Compound & Symmetry & System & Method & Remark & Result & expt. \\
\hline
Ge1 O6 Sn1 Ti1 & P312 & - & DFT (PBEsol) & - & theoretical band gap 2.33 eV & - \\
Pt1 Rh5 & P4/mmm & - & DFT (PBEsol) & - & theoretical band gap 0.00 eV & - \\
Hg1 Se2 Sn1 & P6₃mc & - & mBJ & - & hole mass (harmonic mean over directions) 0.992 m_e & - \\
Ba1 Cu2 N1 Si2 & Fmmm & - & hybrid DFT (HSE06) & - & density of states within about 0.4 eV of the Fermi level 0.251 states/eV per atom; highest zone-centre vibration of the computed cell 968.0 cm⁻¹ & - \\
Mo1 Nb1 Se1 Te3 & P3m1 & -1.5% equibiaxial strain in (0001) & optB86b-vdW & - & density of states within about 0.2 eV of the Fermi level 0.673 states/eV per atom & - \\
P2 Sc1 Zr1 & P4/mmm & - & DFT (PBEsol) & - & energy of formation -1.53 eV/atom & - \\
lead tetrachloride & C2/c & under an applied pressure of 3 GPa & HSE06+D3(BJ) & - & lowest optical phonon at the zone centre (negative if imaginary) 39.58 cm⁻¹ & - \\
Au6 In1 & P4/mmm & cell parameters taken from Au₆Ag & SOGGA & - & density of states within about 0.2 eV of the Fermi level 0.301 states/eV per atom & - \\
TaNO & I41md & -3% biaxial strain in the (001) plane & DFT (PBEsol) & without LO-TO splitting & top optical phonon 777 cm-1 & unstrained TaNO (P21/c): highest zone-centre phonon 835 cm⁻¹ (powder, Raman at ambient conditions) \\
chalcopyrite magnesium silicon arsenide & - & -3% equibiaxial strain in (001) & DFT (r2SCAN) & - & theoretical smallest direct gap 1.830 eV & unstrained MgSiAs2 (I-42d): optical gap 1.83 eV (at an unstated temperature) \\
Ge1 Si4 Sn3 & Cmm2 & +4.5% equibiaxial strain in (001) & DFT (LDA) & without LO-TO splitting & top optical phonon 389 cm-1 & - \\
CuAl2-type In₂Cu & I4/mcm & +1.5% [001]/[100] shear strain & hybrid DFT (HSE06) & - & lowest optical phonon at the zone centre (negative if imaginary) 68.36 cm⁻¹ & - \\
S1 Se3 Ti2 & Pm & uniaxial [100] strain of -3% & rVV10 & - & volume 21.3 Å³/atom & - \\
Hg3 Mg1 Se4 & R3m & - & PET-OMat-S (machine-learned potential) & - & energy of formation -0.45 eV/atom & - \\
Ag1 Pd1 & P4/nmm & superlattice period 4 + 4 & DFT (r2SCAN) & - & resistivity from phonons at 300 K (in the basal plane) 10.18 μΩ cm; resistivity from phonons at 300 K (along c) 16.62 μΩ cm; electron-phonon coupling constant λ 0.509; electrons' mean free path at 300 K 15.09 nm & - \\
bcc sulfur hexafluoride & - & - & rVV10 & - & lowest optical phonon at the zone centre (negative if imaginary) -42.06 cm⁻¹ & - \\